First-principles data

1. orthorhombic Mo2SiP (Pmc21), 1 + 1 superlattice: PBEsol+DMFT computed band gap 0.0 eV
2. trigonal SrCaMgH6 (P-3m1), 2 + 2 superlattice: DD-RSH-CAM computed band gap 3.8 eV
3. post-perovskite NaZnF3: r2SCAN computed band gap 4.9 eV
4. tetragonal Cr4BC (P4/nbm), 1 + 1 superlattice: mBEEF computed band gap 0.0 eV
5. orthorhombic ordered YCd0.5Zn0.5 (Pmma): PBEsol computed band gap 0.0 eV
6. reidite (ZrSiO4) (I41/a): PBEsol computed band gap 4.2 eV; vs observed: ZrSiO4 (phase not stated): band gap = 6.5 eV
7. NiO2, nanosheet, two layers, parallel, O over a deeper O: LDA computed band gap 1.0 eV
8. tetragonal ordered ReSTe0.5Se0.5 (P-4m2), 2 + 2 superlattice: HSE06 computed band gap 0.7 eV
9. monoclinic ordered Hf0.5Ti0.5W2N (P21/m), 2 + 2 superlattice: PBEsol computed band gap 0.0 eV
10. monoclinic TaPd5 (C2/m): r2SCAN computed band gap 0.0 eV
11. rhombohedral Ti2Zn3Rh3 (R-3m), 1 + 1 superlattice: HSE06 computed band gap 0.0 eV
12. tetragonal Sc2VPO8 (I-4m2), 1 + 1 superlattice: SCAN computed band gap 3.3 eV; vs observed: ScV0.5P0.5O4 (alloy, I41/amd): band gap = 3.46 eV (295 K, diffuse reflectance)